DFT results

Crystal	Space group	System	experiment	Theory	Remark	Result
HfPtS2Se2	-	2D sheet	-	HSE03	-	calculated band gap 1.03 eV
Sr3MgNb2O9	P-3m1	uniaxial [11-20] strain of -0.5%	-	RPBE	-	calculated smallest direct gap 2.995 eV
NaBiCl4	-	2D sheet, under an in-plane biaxial strain of +2%	-	LAK	-	ionization energy 7.89 eV
MgZnO2	P3m1	-4.5% biaxial strain in the (0001) plane	-	rigid-ion Morse (force field)	-	energy relative to the unstrained cell 28.29 meV/atom; mean in-plane stress, positive in tension -9.172 GPa
rock-salt AgCl	Fm-3m	+3% biaxial strain in the (110) plane	unstrained AgCl (Fm-3m): volume 21.33 Å³/atom (diffraction)	GFN1-xTB (tight binding)	-	volume 22.0 Å³/atom
Mg2ZnCl6	C2/m	-	-	MACE-MPA-0+D3(BJ) (machine-learned potential)	-	bulk modulus 31 GPa
ordered MnP0.5As0.5	Pmc2_1	-1.5% (001) biaxial strain	-	DFT (PBE)	-	density of states within about 0.2 eV of the Fermi level 0.566 states/eV per atom; spin polarisation near the Fermi level -50.95 %; largest spin moment on one atom 1.666 μB; energy relative to the unstrained cell 5.527 meV/atom; mean in-plane stress, positive in tension -4.327 GPa
MnP-type MoAs	-	-	-	rSCAN	-	density of states within about 0.2 eV of the Fermi level 0.563 states/eV per atom
SrSnSb	R3	-	-	PET-OMAD-S (machine-learned potential)	without LO-TO splitting	top optical phonon 170 cm-1
Ga3NAs2	P3m1	uniaxial [0001] strain of +0.5%	-	DFT (PBE)	-	mean transverse strain -0.111 %
Sr2TiPbO6	P4/mmm	-	-	MACE-MPA-0 (machine-learned potential)	-	volume 14.0 Å³/atom
ordered In1.5Al0.5O3	R3	-	-	HSE06@PBE	-	calculated band gap 3.40 eV